Mn3SiC [Cmcm, No. 63] | r²SCAN | bulk modulus B 188 GPa
Na2Mg6(CO3)7 [P-62c, No. 190] | HSE06 | volume 9.6 A^3/atom
NaLi4Sc6Cr3O6(CO3)10 [P-1, No. 2] | r²SCAN | volume 10.3 A^3/atom
orthorhombic lutetium manganite | r²SCAN | bulk modulus B 182 GPa
W6Mn23 [R-3m], double counting: fixed, bands: pbesol, kelvin: 600 | PBEsol+DMFT at 600 K with a fixed double counting, paramagnetic | paramagnetic DMFT band gap 0.0 eV | DFT+DMFT mass enhancement factor 2.32 | DMFT Sommerfeld coefficient Cel/T per formula unit 268.7 mJ/(mol K²) | maximum persistent local moment μ_loc (one Cartesian component, paramagnetic DMFT) 1.91 μ_B | highest DMFT-calculated instantaneous local moment along the quantization axis 2.75 μ_B
MgFeGa [Pnma] | r²SCAN (remark: the magnetic order is undecided) | max. atomic moment 2.63 μ_B | magnetization 0.60 T | magnitude of the spin polarisation P at the Fermi energy 36 % | ferromagnetic stabilization energy relative to the lowest competing magnetic order 0.0 meV per magnetic atom
ordered Hg0.5Zn0.5F2 [Cmc21, No. 36] | r²SCAN | theoretical band gap 1.88 eV
Y4B3 [Cmcm] | r²SCAN (remark: the magnetic order is undecided) | net magnetic moment μ 0.00 μB/atom
Mn3Fe3Ge2B [P-62m, No. 189] | r²SCAN | volume 12.0 A^3/atom
Ti2SnO6 [P63/mcm, No. 193] | r²SCAN+rVV10 | ρ_calc 5.24 g/cm³ | E_compound − E_competing phases 147 meV/atom | energy of cohesion 6.13 eV per atom
Lu2TiTa2Ru10Sn5 [I4/mmm] | r²SCAN | ρ_calc 12.08 g/cm³ | E_compound − E_competing phases 17 meV/atom | energy of cohesion 5.96 eV per atom | D(EF) 0.05 per eV per atom
La2FeNiSi2 [Pccm, No. 49] | r²SCAN | net magnetic moment μ 0.00 μB/atom
NaWO3 [Pm-3m], (210) surface | r²SCAN | E_surf 1.43 J/m^2
bunsenite (nickel(II) oxide) | r²SCAN+U | volume 9.2 A^3/atom; vs experimental value: volume 9.11 Å³/atom (diffraction)
CoP2 [P21/c] | r²SCAN | max. atomic moment 0.51 μ_B | magnetization 0.00 T | ferromagnetic stabilization energy relative to the lowest competing magnetic order -30.7 meV per magnetic atom
CaMnAl2O6 [P3112, No. 151] | r²SCAN+U | max. atomic moment 2.64 μ_B | magnetization 0.00 T | ferromagnetic stabilization energy relative to the lowest competing magnetic order -1 meV per magnetic atom